scheelite-type CaMoO4 (space group I41/a) / hybrid DFT (HSE06) / calculated E_g 4.83 eV [experiment: band gap = 3.87 eV (powder, optical band gap)]
Ta2MoPd (space group P4/mmm), (110) surface, 11.4 Å film / HSEsol (remark: doubtful: it includes the strain energy of another functional's geometry) / specific surface energy 2.56 J/m^2